Crystal & Symmetry & System & Theory & Remark & Result & experiment \\
\hline
Ba$_2$SeH$_2$ & I4/mmm & under biaxial strain of +1% in the (100) plane & r2SCAN+D3(BJ) & - & total energy per atom referenced to zero strain 1.275 meV per atom; ⟨σ$_∥$⟩ (tension positive) 0.844 GPa & - \\
M'-lutetium tantalate & - & - & MACE-MPA-0+D3(BJ) (machine-learned potential) & - & volume per atom 11.8 A^3/atom & volume = 11.92 Å³/atom (diffraction) \\
B$_3$N$_2$P & Imm2 & under biaxial strain of +1.2% in the (100) plane & AM05 & - & computed min. direct gap 0.331 eV & - \\
SrCu$_2$O$_2$ & I4$_1$/amd & uniaxially strained by +1% along [001] & rigid-ion Morse (force field) & doubtful: it relaxed to a cell whose proportions differ from the given one's by over 8% & volume per atom 13.7 A^3/atom & - \\
TaZn5 & P-62m & - & r2SCAN meta-GGA & - & out-of-plane (c-axis) ρλ product 21.26 10⁻¹⁶ Ω m² & - \\
W$_4$Mo & Fmmm & uniaxially strained by +2.4% along [010] & mBEEF & - & average DOS within approximately ±0.2 eV of the Fermi level 0.489 states/eV per atom & - \\
Ti$_2$Mo$_2$S$_5$Te$_3$ & P3m1 & - & rVV10 & - & softest optical mode frequency at q = 0 (negative if unstable) 14.04 cm-1 & - \\
HfCr$_5$Ga$_2$ & P$\bar{4}$m2 & - & HSE06 hybrid DFT & - & volume per atom 13.2 A^3/atom & - \\